crystal & symmetry & case & lab value & functional & remark & result \\
\hline
zinc-blende calcia & - & - & CaO (Fm-3m): highest zone-centre phonon = 295 cm⁻¹ (infrared dielectric response) & DFT-PBEsol & without LO-TO splitting & highest zone-center phonon frequency 382 cm⁻¹ \\
Sr2AlGeP & P21/m & - & - & DFT (LDA) & doubtful: it includes the strain energy of another functional's geometry & formation energy -0.84 eV per atom \\
Mg$_4$NiRh & No. 65 & biaxially strained by -1% in the (010) plane & - & DFT-PBEsol & - & volume 16.5 Å³ per atom \\
MgYCuP$_2$ & No. 156 & - & - & DFT-HSE06 & - & computed band gap 0.77 eV \\
beryllium monoxide & No. 176 & at 1.5 gigapascals & BeO (P63mc) at ambient pressure: thermal conductivity = 209 W/(m K) (311 K), thermal conductivity = 2.5 W/(cm K) (approximate); BeO (bromellite, P63mc) at ambient pressure: thermal conductivity = 370 W/(m K) (in the basal plane) & DFT-PBEsol & - & lowest optical phonon at the zone centre (negative if imaginary) 236.7 cm⁻¹; mean lattice thermal conductivity at 300 K 91.80 W/(m K); lattice thermal conductivity across the c axis at 300 K 61.24 W/(m K); lattice thermal conductivity along the c axis at 300 K 152.9 W/(m K); mean lattice thermal conductivity at 300 K with a single isotope of each element 92.09 W/(m K) \\
TiNb$_2$Rh$_3$ & No. 123 & - & - & r2SCAN+rVV10 & - & formation energy -0.58 eV per atom \\
CdS & P42/mnm & -2.4% uniaxial strain along [110] & unstrained CdS (P63mc): electronic permittivity = 5.32; unstrained CdS (greenockite): refractive index = 2.43 (at 671 nm, lithium light) & DFT-PBEsol & doubtful & mean electronic relative permittivity 5.960; long-wavelength refractive index (mean over directions) 2.441 \\
In3Ga5P2As6 & R3m & +1.6% biaxial strain in the (0001) plane, other dimensions held & - & DFT-r2SCAN & without LO-TO splitting & highest zone-center phonon frequency 355 cm⁻¹ \\
TiIrRhSn & No. 119 & - & - & AM05 & doubtful: the average over energy may be far from the value at the Fermi level itself, and can even change the other way & density of states within about 0.2 eV of the Fermi level 0.457 states/eV per atom; mean Fermi velocity 2.492 10⁵ m/s \\
CsEuS$_2$ & No. 194 & - & - & SevenNet-l3i5 (machine-learned potential) & - & volume 31.7 Å³ per atom \\
CsSrTlCl6 & P312 & - & - & PET-MAD-S 1.6+D3(BJ) (machine-learned potential) & - & bulk modulus 13 GPa \\
MgFeF$_6$ & No. 148 & biaxially strained by +1.6% in the (0001) plane & - & DFT-r2SCAN & - & computed band gap 0.00 eV \\
MgZr2Au3 & P4/mmm & - & - & DFT-HSE06 & without LO-TO splitting & highest zone-center phonon frequency 226 cm⁻¹ \\
YScIn$_2$N$_4$ & No. 166 & - & - & DFT-PBEsol & - & hole mass (harmonic mean over directions) 0.609 m_e; shear modulus (Hill average) 95.71 GPa; Young's modulus (Hill average) 244.6 GPa; elastic constant C11 351.1 GPa; elastic constant C12 114.0 GPa \\
Co5Si & Amm2 & - & - & DFT-r2SCAN & - & density of states within about 0.4 eV of the Fermi level 0.910 states/eV per atom; spin polarisation near the Fermi level -69.78 %; largest spin moment on one atom 1.793 μB \\
Mg3NSb & Pm-3m & - & - & PET-MAD-S 1.6 (machine-learned potential) & - & mean lattice thermal conductivity at 300 K 7.958 W/(m K); mean lattice thermal conductivity at 300 K with a single isotope of each element 8.149 W/(m K) \\
Sc$_6$Sn$_2$N & No. 225 & - & - & DFT-PBEsol & without LO-TO splitting & highest zone-center phonon frequency 473 cm⁻¹ \\
YNiCuZn & No. 160 & - & - & DFT-HSE06 & - & formation energy -0.32 eV per atom \\
VAu & No. 129 & - & - & MACE-MPA-0 (machine-learned potential) & - & lowest optical phonon at the zone centre (negative if imaginary) 80.49 cm⁻¹ \\
HgZn$_4$SSe$_4$ & No. 160 & biaxially strained by +1% in the (10$\bar{1}$0) plane & - & DFT-r2SCAN & - & computed band gap 0.59 eV \\
YAu2Mg2 & I4/mmm & - & - & DFT-PBEsol & - & lowest optical phonon at the zone centre (negative if imaginary) 66.45 cm⁻¹; resistivity from phonons at 300 K (in the basal plane) 13.68 μΩ cm; resistivity from phonons at 300 K (along c) 14.34 μΩ cm; electron-phonon coupling constant λ 0.405; electrons' mean free path at 300 K 8.115 nm \\
InAl4As3Sb2 & Imm2 & - & - & DFT-r2SCAN & - & formation energy -0.41 eV per atom \\
Pb$_6$MgSe$_7$ & No. 139 & keeping the Pb$_6$CdSe$_7$ lattice & - & DFT-HSE06 & - & computed band gap 1.08 eV \\
CaScS$_2$ & No. 194 & - & - & MS2 & - & density of states within about 0.2 eV of the Fermi level 0.416 states/eV per atom \\